Mg1 Pb1 S1 Se1 in C2/m by optB88-vdW => volume 24.1 Å³/atom
ordered Ge0.4Sn0.6 in Imma by GFN1-xTB (tight binding) => volume 29.4 Å³/atom
Cu5 Ti1 in Cmmm by HISS => volume 12.7 Å³/atom
TaAl in P213 by hybrid DFT (HSE06) => volume 17.1 Å³/atom
Ga1 N4 P1 Zn2 in I-4, +2% biaxial strain in the (001) plane by DFT (r2SCAN) => volume 10.8 Å³/atom
ordered Hg0.4Zn0.6S0.6Te0.4 in R3m by hybrid DFT (HSE06) => volume 25.8 Å³/atom
Ba1 C1 N2 in R-3m, +0.5% biaxial strain in the (0001) plane by hybrid DFT (HSE06) => volume 20.5 Å³/atom
CaMgGa2Al in F222 by PET-MAD-S 1.6 (machine-learned potential) => volume 20.9 Å³/atom
GaSb3As4 in P-3m1 by SevenNet-l3i5 (machine-learned potential) => volume 24.3 Å³/atom
Au8 Sc1 Ta1 in P4/m by SG4 => volume 17.0 Å³/atom
Ca1 Ge1 Hf1 O5 in C2/c, +1% biaxial strain in the (001) plane by DFT (PBEsol) => volume 13.4 Å³/atom
Ag2 Cd1 Ge1 Se2 Te2 in C2, +1.5% biaxial strain in the (100) plane by hybrid DFT (HSE06) => volume 29.7 Å³/atom
CdTiSO6 in P312 by hybrid DFT (HSE06) => volume 10.8 Å³/atom
Ir1 Si1 Ti1 in Pnma by PET-OMAD-S (machine-learned potential) => volume 14.3 Å³/atom
Cu2 Mo1 in Fd-3m by DFT (LDA) => volume 12.1 Å³/atom
Au1 Ga1 Te2 in I-42d by DFT (LDA) => volume 28.6 Å³/atom
Al1 Hg2 in P21/m by PET-OMAD-S (machine-learned potential) => volume 21.0 Å³/atom
Cu3 Ge1 Sr2 in R-3m by DFT (PBEsol) => volume 19.1 Å³/atom
Pd2Si in Fm-3m by DFT (r2SCAN) => volume 15.3 Å³/atom [experimental value: Pd2Si (P-62m): volume = 13.94 Å³/atom (diffraction)]
BaZn2SiGe in Imm2 by DFT (r2SCAN) => volume 21.2 Å³/atom
wurtzite MgTe, -1% uniaxial strain along [11-20] by DFT (r2SCAN) => volume 33.7 Å³/atom [experimental value: unstrained MgTe (P63mc): volume = 32.42 Å³/atom (diffraction)]
tetragonal PdO in P42/mmc by DFT (PBEsol) => volume 12.3 Å³/atom [experimental value: volume = 12.23 Å³/atom (diffraction)]
Pd1 Y3 Zn2 in P4/mmm by DFT (PBEsol) => volume 21.4 Å³/atom
B2 Co3 Ga2 in Cmmm by DFT (PBEsol) => volume 9.7 Å³/atom
Ca2Pd3In in R-3m by r2SCAN+D3(BJ)-ATM => volume 20.0 Å³/atom
La1 Na1 Se4 Sr2 in P2/m, -1.5% biaxial strain in the (001) plane by DFT (PBEsol) => volume 28.1 Å³/atom
I1 In1 O6 Sr1 in P312 by r2SCAN+D3(BJ)-ATM => volume 14.7 Å³/atom
ordered CdS0.6Te0.4 in I-4m2 by PET-OMAD-S+D3(BJ) (machine-learned potential) => volume 27.3 Å³/atom
Pt1 Rh1 in Pm-3m by DFT (PBEsol) => volume 14.6 Å³/atom
F6 In1 Sb1 in C2/m by DFT (PBEsol) => volume 18.4 Å³/atom
ordered Cs0.5K0.5AgTe in P-3m1 by SevenNet-0+D3(BJ) (machine-learned potential) => volume 33.3 Å³/atom
ordered In0.2Ga0.6Al0.2Sb in Imm2 by r2SCAN+D4 => volume 29.8 Å³/atom